## orthorhombic Mo2 Si3 Ti3 (#38)
r2SCAN results
volume: 14.8 Å³/atom

## monoclinic Al1 Cu1 Li2 O4 (#10)
r2SCAN results
largest atomic moment: 1.00 μB
magnetisation: 0.00 T
lead of parallel spins over the best other order: -38 meV per magnetic atom

## orthorhombic Ag7 Cr8 Cu1 Hf8 S32 (#42)
HSE06 results
density: 5.37 g/cm³
energy above competing phases: 9 meV/atom

## Cu2Pd3Se4 (P21/c), (12-1) surface
the study of adsorption in HSE06+D4 (starting from r2SCAN's structures) results
adsorption energy of OH by HSE06+D4: 0.06 eV
adsorption energy of O by HSE06+D4: 1.96 eV
adsorption energy of O less that of OH by HSE06+D4: 1.90 eV

## Ba12FeRu3O28 (P1)
HSE06 results
computed least direct gap: 0.33 eV

## tetragonal Ga3 Mo1 Ru4 (001) (#139), sites: 2
RPA, on RPBE's structures results
adsorption energy of CO in the RPA: -0.96 eV

## orthorhombic F4 Mg1 Sr1 (#36)
r2SCAN+rVV10 results
volume: 13.1 Å³/atom
expt.: F4 Mg1 Sr1 (P21): volume 13.31 Å³/atom (298 K, diffraction)

## Nb2RuB2 (P4/mnc), interstitial O
r2SCAN results
change of the cell's net moment with one O atom added: 0.00 μB